Hg<sub>2</sub>SSe (space group I-42d) | HSE12s | volume: 27.5 Å³/atom
Ti2TaSi4Ge2 (space group C2) | HSE03 | volume: 14.6 Å³/atom
Ga2PSb (space group Cm) | r²SCAN+D3(BJ) | volume: 23.8 Å³/atom
NiRhCo<sub>8</sub>Pt (space group Cm) | DFT-PBEsol | volume: 11.3 Å³/atom
TaMo3Ir8Co4 (space group Cm) | DFT-PBEsol | volume: 13.4 Å³/atom
CoSi (cobalt monosilicide) (space group C2/m) | BEEF-vdW | volume: 11.9 Å³/atom
Ba2LaAcO4I2 (space group Amm2) | DFT-PBEsol | volume: 25.6 Å³/atom
FrK<sub>2</sub>As (space group Fm-3m) | r²SCAN+D4 | volume: 36.2 Å³/atom
MgCu<sub>2</sub>In<sub>2</sub>S<sub>5</sub> (space group Cm) | PET-MAD-S 1.6 (machine-learned potential) | volume: 21.5 Å³/atom
PtPd<sub>6</sub>Cd (space group P4/mmm) | MACE-MPA-0 (machine-learned potential) | volume: 15.9 Å³/atom
K<sub>4</sub>ZnSb<sub>2</sub> (space group R-3m) | DFT-HSE06 | volume: 43.5 Å³/atom
triclinic HfTiSnS6 (space group P1, no. 1) | r²SCAN+D3(BJ) | volume: 21.7 Å³/atom
Ni<sub>3</sub>AgAl<sub>4</sub> (space group R3m) | DFT-PBEsol | volume: 13.8 Å³/atom
Ag<sub>2</sub>ZnIn (space group I4/mmm) | DFT-PBEsol | volume: 17.3 Å³/atom
Mg<sub>5</sub>Zr<sub>2</sub>Ta<sub>2</sub> (space group Immm) | DFT-HSE06 | volume: 21.4 Å³/atom
SrHOCl (space group P6<sub>3</sub>mc) | SevenNet-0 (machine-learned potential) | volume: 19.3 Å³/atom
HfZrSe6 (space group P-1) | HSE06+D3 | volume: 24.0 Å³/atom
SrPd<sub>2</sub>Sb<sub>2</sub> (space group P4/nmm) | DFT-PBEsol | volume: 22.8 Å³/atom
PdPtIn<sub>2</sub> (space group P4/mmm) | DFT-r2SCAN | volume: 17.6 Å³/atom
Co2Ni2CuRu2 (space group Pm) | DFT-r2SCAN (remark: doubtful) | volume: 11.9 Å³/atom
LaBiO<sub>2</sub>IBr (space group Imm2) | r²SCAN+D3(BJ) | volume: 24.0 Å³/atom
Sr2PdAuIn4 (space group Amm2) | DFT-PBEsol | volume: 24.4 Å³/atom
Ca<sub>6</sub>SnSiO<sub>2</sub> (space group P4/mmm) | MACE-MPA-0 (machine-learned potential) | volume: 22.4 Å³/atom
OsAlO4 (space group P21/c) | MACE-MPA-0 (machine-learned potential) | volume: 10.0 Å³/atom
MgYAu<sub>2</sub> (space group P4/mmm) | DFT-HSE06 | volume: 20.6 Å³/atom
YNi2Cu (space group R-3m) | PET-OMat-S (machine-learned potential) | volume: 16.1 Å³/atom
Au<sub>4</sub>Ag<sub>2</sub>Cd<sub>3</sub> (space group C2/m) | DFT-PBEsol | volume: 18.0 Å³/atom
CsReF6 (space group R-3) | DFT-r2SCAN | volume: 18.6 Å³/atom; vs lab value: volume 18.11 Å³/atom (diffraction)
YSc<sub>3</sub>CNS<sub>2</sub> (space group C2/m) | DFT-HSE06 | volume: 15.6 Å³/atom
Mg2HgS3 (space group Fdd2) | DFT-PBEsol | volume: 23.4 Å³/atom
WTa<sub>5</sub>Nb (space group Cm) | DFT-r2SCAN | volume: 17.7 Å³/atom
BaCo<sub>2</sub>F<sub>6</sub> (space group P-31m) | DFT-r2SCAN | volume: 15.6 Å³/atom